crystal	space group	functional	result	experimental value
Cr2 Ni1 O6 Si1	P-1	r²SCAN+U	average volume per atom 10 A^3/atom	-
MnTi2O4	P41	r²SCAN+U+rVV10	average volume per atom 11 A^3/atom	-
Gd1 Lu1 N2	R-3m	GGA-PBE	formation energy per atom -1.6 eV per atom	-
KLaS2	R-3m	HSE	theoretical direct band gap 3.81 eV	-
Cu1 F1 H1 O1	Pc	r²SCAN+rVV10	site magnetic moment (max.) 0.67 μB; magnetization 0.00 T; energy gain of the FM state over the most stable alternative spin configuration -36.9 meV per magnetic atom	-
V2Ru4BeAs	P4/mmm	r²SCAN	G-modulus 125 GPa; Young's modulus 323 GPa	-
ThNi2	Cmmm	GGA-PBE	theoretical energy band gap 0.0 eV	-
Cs1 F6 W1	R-3	HSE06+D3	theoretical energy band gap 2.2 eV	-
S1 Sc1 Se1 Y1	R3m	GGA-PBE	bulk modulus K 85 GPa	-
LiFe(O2)2	P42/n	HSE	theoretical direct band gap 3.29 eV; ρ 2.59 g/cc	-
Y3GaSi	Pmc21	r²SCAN	formation energy per atom -0.7 eV per atom	-
La1 Os2 Si2	I4/mmm	GGA-PBE	net magnetic moment μ 0.0 μB/atom	-
Ce1 Ru1 Zn1	Pnma	r²SCAN	formation energy per atom -0.4 eV per atom	-
Y2ZnTiO6	Pmmn	r²SCAN+U	formation energy per atom -3.3 eV per atom	-
Br6 Cs2 Li1 Sb1	Fm-3m	r²SCAN+rVV10	net magnetic moment μ 0.0 μB/atom	-
Bi1 Li1 Rh1	F-43m	r²SCAN	theoretical energy band gap 0.0 eV	-
Sr1 Zn2	P4/nmm	r²SCAN	average volume per atom 25 A^3/atom	Sr1 Zn2 (Imma): volume = 24.28 Å³/atom (diffraction)
K2 O8 Pt3	C2/m	r²SCAN+rVV10	average volume per atom 15 A^3/atom	-
Cu3Au-type Ni3Pt	-	r²SCAN	theoretical energy band gap 0.0 eV	-
As1 Cs3	Fm-3m	r²SCAN	theoretical energy band gap 1.2 eV	-
K2 Mo1 O4	C2/m	HSE	theoretical direct band gap 6.02 eV	-
As1 S6 Sb3	Pmc21	r²SCAN+D4	formation energy per atom -0.3 eV per atom	-
C4 Fe1 Y2	Ibam	GGA-PBE	formation energy per atom -0.3 eV per atom	-
Cu1 O3 V1	C2/c	GGA-PBE	theoretical direct band gap 1.26 eV	-
YMn2O5(OH)	Cm	a Pourbaix diagram (r²SCAN+rVV10, with tabulated energies of ions and oxides)	highest atomic fraction in aqueous or gaseous species (excluding O and H atoms) at pH 14 over the potential range 0.6 to 1.5 V 67 %; volume ratio of oxygen-containing solid products to the parent phase at its least stable potential between 0.6 and 1.5 V at pH 14 0.6; maximum Pourbaix decomposition energy at pH 14 from 0.6 to 1.5 V 0.11 eV per atom	-
Cr1 Os1 Ru1	Ama2	r²SCAN	theoretical energy band gap 0.0 eV	-
KGaGe	P63/mmc	r²SCAN+rVV10	formation energy per atom -0.3 eV per atom	-
Br6 Li3 Sc1	C2	DD-r²SCANH with spin-orbit coupling	DD-r²SCANH direct–fundamental gap difference E_g,dir − E_g 0.17 eV	-
Be4AlC2N	P3m1	r²SCAN	formation energy per atom -0.6 eV per atom	-
Co7 Fe4 Mn4 Si5	R3m	r²SCAN	formation energy per atom -0.4 eV per atom	-
Ag1 Cd2 Ga1 Te4	I-42m	HSE	theoretical direct band gap 1.35 eV	-
Fe7 O9	C2/m	r²SCAN+U	site magnetic moment (max.) 3.89 μB; magnetization 0.00 T; energy gain of the FM state over the most stable alternative spin configuration -88 meV per magnetic atom	-